Calculated properties

According to DFT-PBEsol, a (001) slab of rock salt YSb [Fm-3m, #225] (film thickness 9.2 Å) has a mean nearest-neighbor separation of 3.010 angstrom, a film thickness measured between the outermost atomic centers of 6.304 angstrom and a minimum interatomic distance of 2.959 angstrom. At the DFT-PBE level, vanadium niobium oxide (VNbO5) [P2/m, #10] shows an atomic volume of 16.2 Å³ per atom. Experiment gives InN (P63mc) a volume of 15.39 Å³/atom (diffraction). At the DFT-PBE level, zinc blende InN shows an atomic volume of 16.0 Å³ per atom. At the DFT-PBEsol level, a neutral Zr interstitial in NbZrO4 [P-4m2] (24-atom cell, from the pure elements) (remark: doubtful) shows a defect formation energy of 0.02 eV. At the optB86b-vdW level, Hf2TiS6 [C2/m] shows a calculated direct band gap of 0.415 eV. According to WC, a (10-10) surface slab of Sr (about 11 Å thick, with lead in place of the outermost strontium) has an E_vac − EF of 2.58 eV. According to DFT (LDA), Ti2SiGe [C2/m, #12] (remark: doubtful: it includes the strain energy of another functional's geometry) has an enthalpy of formation of -0.59 eV per atom. At the PW91 level, the (100) surface of Au3CuSn4 [C2/m] (16.5 Å film) shows a surface energy per unit area of 0.94 J m-2. According to DFT-PBEsol, CoTa2O6 [P42/mnm] has a highest spin moment of any atom of 2.548 μ_B. At the DFT-PBE level, the neutral nitrogen vacancy (VN) (next to 3 Cr and 3 Mo) in tungsten molybdenum chromium nitride (WMo2CrN4) [P-3m1, #164] (32 atoms/cell) shows an electronic DOS in a window of about ±0.4 eV centered on the Fermi energy of 0.491 states/eV per atom. According to PET-OMAD-S (machine-learned potential), tin silicide (SnSi) [P63mc, #186] has an atomic volume of 26.9 Å³ per atom. At the DFT (LDA) level, the (100) surface of C54 TiGe2 [Fddd] (5.0 Å film) (remark: doubtful: it includes the strain energy of another functional's geometry) shows a surface energy per unit area of 1.70 J m-2. According to DFT-PBE, a (010) slab of hafnium tantalum niobium oxide (HfTa2NbO8) [Imm2, #44] (film thickness 10.5 Å) has a mean nearest-neighbor separation of 1.976 angstrom, a film thickness measured between the outermost atomic centers of 9.534 angstrom and a minimum interatomic distance of 1.883 angstrom. According to r²SCAN+D4, a (010) slab of indium aluminum gallium phosphide (In2AlGaP4) [Cm, #8] (film thickness 10.1 Å) has a surface energy per unit area of 0.93 J m-2. At the DFT (LDA) level, AlBP2 [Cm, #8] shows an atomic volume of 15.3 Å³ per atom. According to vdW-DF, a sheet of SrBiS2F [P4/nmm] (2 layers) has an ionization potential of 5.26 eV.